SnSi2C3 (P3m1, no. 156) was studied in rev-vdW-DF2, where its average volume per atom equals 12.7 Å^3/atom.
alpha-cristobalite SiO2 (P41212) was studied in Tersoff (force field), where its average volume per atom equals 15.3 Å^3/atom. Experimentally, it has a volume of 14.40 Å³/atom (338 K, diffraction).
Within MACE-MPA-0 (machine-learned potential), CuPt-type GaAs0.5Sb0.5 (+3% strain applied along the [0001] axis) is found to have an average volume per atom of 27.3 Å^3/atom.
2H Cu3Al martensite was studied in PET-OMat-S (machine-learned potential), where its average volume per atom equals 12.4 Å^3/atom.
ordered Mo0.5W0.5B (I4_1md, no. 109) was studied in DFT-PBE, where its average volume per atom equals 10.5 Å^3/atom.
Within DFT-PBE, Ca3ZrSn2O9 (Cmmm, no. 65) is found to have an average volume per atom of 13.7 Å^3/atom.
Within DFT-PBE, TiSi (Cmmm, no. 65) ((010) plane strained biaxially by -0.5%) is found to have an average volume per atom of 14.7 Å^3/atom.
Within SevenNet-l3i5 (machine-learned potential), Pb2ZrTiO6 (Amm2) (+2% uniaxial strain along [100]) is found to have an average volume per atom of 14.4 Å^3/atom.
Within AM05, BeZnS2 (R3m, no. 160) ((0001) plane strained biaxially by +2%) is found to have an average volume per atom of 17.4 Å^3/atom.
Within PET-OMAD-S (machine-learned potential), Cu (Fm-3m, no. 225) is found to have an average volume per atom of 11.3 Å^3/atom. In the lab, it shows a volume of 11.60 Å³/atom (diffraction).
Fe2Co4GePb (P4/mmm) was studied in DFT-PBEsol, where its average volume per atom equals 12.3 Å^3/atom.
HfZrS4 (P-3m1) (+3% biaxial strain in the (0001) plane) was studied in SevenNet-l3i5+D3(BJ) (machine-learned potential), where its average volume per atom equals 22.8 Å^3/atom.